Simulation summary

formula; space group; system; measured; method; remark; result
scheelite-type ScVO4; I41/a; -; ScVO4 (I41/amd): volume 11.79 Å³/atom (296 K, diffraction); DFT (PBEsol); -; V/N 10.3 Å³/atom
Na2SVO4F3; P-1; neutral O vacancy (site 4 of 4), 44-atom cell; -; DFT (PBEsol); -; "net magnetic moment of the simulation cell (spin only) 8 μ_B; largest single-site spin moment (m_max) 1.641 μ_B"
ZrTi6Sb6 (10-11) surface; P6/mmm; 12.9 Å thick film; -; HSE06 hybrid DFT; -; vacuum work function 4.05 eV
Ba3Zn2P4; C2/m; -; -; SevenNet-l3i5 (machine-learned potential); -; V/N 26.4 Å³/atom
NbRuP (010) surface; Pnma; 7.4 Å thick film; -; r2SCAN+SOC; -; vacuum work function 4.43 eV
SrNi2Al9; P6/mmm; Cu replacing Ni, 1/12 substitution; -; DFT (PBEsol); -; DOS within ~0.4 eV of EF 0.357 states/eV per atom
calcium dioxide (CaO2); C2/c; (010) face, 7.1 Å thick film; -; TM; doubtful: the result may have an error that comes from the set-up or the analysis; electron affinity (EA) 2.69 eV
YPtAg; Cmcm; -; -; HSE06 hybrid DFT; -; computed VBM–CBM gap 0.00 eV
FePt; C2/m; -; -; DFT (PBEsol); -; minimum distance between any two atoms 2.593 Å
hcp metallic silver; P6_3/mmc; -; -; OFR2; -; DOS within ~0.4 eV of EF 0.282 states/eV per atom
SnGeS2Se2; Cm; isolated sheet, layer number N = 1; -; TM; doubtful; conduction-band effective mass 0.36 m₀
K2LiSb; Cmcm; Zn substituting for Li, 1 in 8; -; HISS; doubtful; "net magnetic moment of the simulation cell (spin only) 0.500 μ_B; largest single-site spin moment (m_max) 0.042 μ_B"